At the B3LYP level, PGO (P3) shows an isotropic shear modulus of 19.7 GPa, an isotropic Young's modulus of 47.9 GPa, an isotropic Poisson's ratio of 0.220, an elastic constant C11 of 60.2 GPa, an elastic constant C12 of 21.3 GPa and an elastic constant C13 of 9.1 GPa. Measurements on it find a shear modulus of 23.82 GPa (trigonal, single crystal, 298 K, Hill average of single-crystal constants, adiabatic, ultrasonic pulse), a Poisson's ratio of 0.249 (trigonal, single crystal, 298 K, Hill average of single-crystal constants, adiabatic, ultrasonic pulse), a C11 of 68 GPa (298 K, ultrasonic), a C12 of 25.2 GPa (298 K, ultrasonic pulse superposition) and a C13 of 17.9 GPa (298 K, ultrasonic pulse superposition). At the LAK level, Zr5Sn3 (P63/mcm) shows a lattice constant a of 8.635 Å and a lattice constant c of 5.887 Å. When Zr5Sn3 (P63/mcm) is measured, a = 8.46, c = 5.78 Å (D8_8 type, single crystal, X-ray diffraction). At the HSE06+D3 level, skutterudite CeOs4P12 shows a bulk modulus of 216 GPa. In experiments on it, the bulk modulus is 150 GPa (filled skutterudite, LaFe4P12 type, x-ray diffraction). According to AM05, CsTbCdSe3 (Cmcm) has a volume of 32 Å³/atom. In experiments on it, the volume is 31.23 Å³/atom (153 K, diffraction). According to revPBE+D3, pseudowollastonite-type strontium metasilicate has a volume of 15 Å³/atom. In the lab, it shows a volume of 14.87 Å³/atom (293 K, diffraction). According to r²SCAN-L, AlTi4N3 MAX phase (remark: without LO-TO splitting) has a highest zone-center phonon of 605 cm-1. Experimentally, it has a highest zone-centre phonon of 596 cm⁻¹ (highest Raman-active mode, E1g, Raman spectroscopy). According to r²SCAN+D4, Cs2W3O9(TeO3) (P6_3) has a static dielectric constant of 21. At the r2SCAN meta-GGA level, Ba2YCu3O7 (Pmmm) shows a cohesive energy of 5.12 eV per atom. At the DFT-LDA level, rutile-type iron difluoride shows a volume of 11 Å³/atom. In the lab, it shows a volume of 12.16 Å³/atom (diffraction). According to GGA-PBE, Cu3Mg(OH)6Cl2 (P-3m1) (remark: in its own antiferromagnetic order) has a magnetic moment of 0.0 μB/atom. At the optB86b-vdW level, Cu2MnAl Heusler alloy (Fm-3m) shows a lattice constant a of 5.891 Å. Experiment gives Cu2MnAl (Fm-3m) a = 5.96 Å (bcc, 298 K). At the r²SCAN+D4 level, chromium(III) oxide chloride (Pmmn) shows an elastic constant C33 of 30.5 GPa, an elastic constant C44 of 12.3 GPa and an elastic constant C66 of 62.1 GPa. At the AM05 level, Os (P63/mmc) shows an isotropic shear modulus of 289 GPa, an isotropic Young's modulus of 713 GPa, an isotropic Poisson's ratio of 0.232, an elastic constant C11 of 813 GPa, an elastic constant C12 of 248 GPa and an elastic constant C13 of 241 GPa. Experiment gives it a shear modulus of 275.2 GPa (single crystal, Hill average of measured single-crystal constants), a Young's modulus of 620 GPa (hexagonal, 298 K), a Poisson's ratio of 0.25 (hcp, 298 K, annealed), a C11 of 749.5 GPa (single crystal, 300 K), a C12 of 229.9 GPa (single crystal, 300 K) and a C13 of 217.8 GPa (single crystal, 300 K). At the PBE+D3 level, BaGa2Si2O8 (C2/c) (remark: of the electrons alone, at long wavelengths) shows a refractive index of 1.69 and a birefringence of 0.0177. At the r²SCAN-L level, Th2Se5 (Pbcn) shows a volume of 25 Å³/atom. When it is measured, the volume is 24.07 Å³/atom (diffraction). At the B3LYP level, nickel(II) chromite (Fd-3m) (remark: in its own antiferromagnetic order) shows a magnetic moment of 0.0 μB/atom. In the lab, it shows a saturation moment per atom of 0.043 μB (spinel). At the B3LYP level, NaYTe4O10 (P4_2/nbc) shows a calculated band gap of 4.8 eV. At the vdW-DF-cx level, chalcopyrite copper aluminium ditelluride shows a lattice constant a of 6.029 Å and a lattice constant c of 11.978 Å. In experiments on CuAlTe2 (I-42d), a = 5.976, c = 11.8 Å (chalcopyrite, 298 K). According to r²SCANh, beta-GaS (P63/mmc) has a bulk modulus of 26 GPa. In experiments on it, the bulk modulus is 37 GPa. At the RPBE level, BaMn2P2 (I4/mmm) shows a bulk modulus of 48 GPa. According to revTPSS, Sc2Co (I4/mcm) has a volume of 18 Å³/atom. Measurements on it find a volume of 19.04 Å³/atom (diffraction). At the GGA-PBEsol level, Cs2Ba3(P2O7)2 (P2_12_12_1) shows a lattice constant a of 8.947 Å, a lattice constant b of 9.625 Å and a lattice constant c of 18.675 Å. Measurements on it find a = 9.017, b = 9.606, c = 18.689 Å (296 K, diffraction, on the paper's own axes). At the vdW-DF2 level, zinc-blende InSb (F-43m) shows a volume of 40 Å³/atom. In the lab, InSb (F-43m) shows a volume of 33.98 Å³/atom (diffraction). At the PBE0 level, Heusler Co2MnSn shows a formation energy of -0.2 eV/atom. Measurements on it find a formation enthalpy of -62.41 kJ/mol (powder, 298 K, high-temperature direct synthesis calorimetry).